1T-HfSe2 (P-3m1, #164)
functional: GW (G0W0 from PBE)
calculated band gap: 0.97 eV
measured: band gap 1.1 eV

Sn5Mg3O8 (P4mm, #99)
functional: rev-vdW-DF2
calculated band gap: 1.17 eV

ordered Ge1.5Si1.5N4 (R3, #146), +1.5% biaxial strain in the (0001) plane
functional: PBEsol
calculated band gap: 2.41 eV

WGeSi (Ibam, #72), -2.4% uniaxial strain along [010]
functional: PBEsol
calculated band gap: 0.00 eV

zinc-blende AlSb, +3% biaxial strain in the (001) plane, other dimensions held
functional: GW (G0W0 from LDA)
calculated band gap: 1.38 eV
measured: unstrained AlSb (F-43m): band gap 1.6 eV (300 K)

InGa2P2Sb (P3m1, #156)
functional: HSEsol
calculated band gap: 0.00 eV

CaCdAsI (Pmm2, #25), at 1 GPa
functional: HSE06@PBE
calculated band gap: 1.69 eV

FeCo9 (P-6m2, #187), +1.5% uniaxial strain along [1-100]
functional: PBE
calculated band gap: 0.00 eV

ordered AlSb0.5P0.5 (Ima2, #46)
functional: HSE06@PBE
calculated band gap: 0.88 eV

IrCo4Si10 (I4/mmm, #139)
functional: r2SCAN
calculated band gap: 0.00 eV

columbite TiO2, +0.5% uniaxial strain along [001]
functional: PBEsol0
calculated band gap: 4.90 eV
measured: TiO2 (Pbcn): optical gap 3.18 eV (nanostructure, roughly, taken as an indirect gap, at an unstated temperature, by EELS and diffuse reflectance, on a nanocrystalline powder)

CdSiCS (P3m1, #156)
functional: HSE06
calculated band gap: 1.54 eV

wurtzite GaP
functional: LDA
calculated band gap: 1.29 eV
measured: GaP (P63mc): band gap 2.19 eV (nanostructure, film, 10 K, photoluminescence excitation)

monoclinic LiYO2 (P21/c), -2.4% biaxial strain in the (001) plane
functional: HSE06@PBE
calculated band gap: 5.85 eV

tetragonal ZrOS (P4/nmm), -0.75% biaxial strain in the (001) plane
functional: HSE06@PBE
calculated band gap: 1.82 eV

LiNbO3 (P4/mbm, #127)
functional: HSE06@PBE
calculated band gap: 3.67 eV
measured: LiNbO3 (R3c): optical gap 3.81 eV (powder, direct allowed Tauc fit, UV-Visible Tauc plot)

PbHf2SiO8 (Imm2, #44), on the lattice of SnHf2SiO8
functional: PBE
calculated band gap: 1.21 eV

WO3 (P4/nmm)
functional: HSE06
calculated band gap: 1.65 eV
measured: WO3 (P21/c): band gap 2.76 eV

YAl2Ge2 (P-3m1)
functional: WC
calculated band gap: 0.00 eV

alpha-GaN
functional: mBJ
calculated band gap: 3.12 eV
measured: band gap 3.44 eV (direct)

ordered Sc0.5Al0.5N (P4/mmm, #123), +2% biaxial strain in the (110) plane, other dimensions held
functional: r2SCANh
calculated band gap: 1.89 eV

marcasite-type FeSe2
functional: HSE03
calculated band gap: 1.43 eV
measured: band gap 0.9 eV

ordered ScIn0.5Ga0.5O3 (P-6m2, #187)
functional: PBEsol
calculated band gap: 2.40 eV

C (Fd-3m)
functional: PBEsol0
calculated band gap: 6.14 eV
measured: band gap 5.47 eV (diamond II)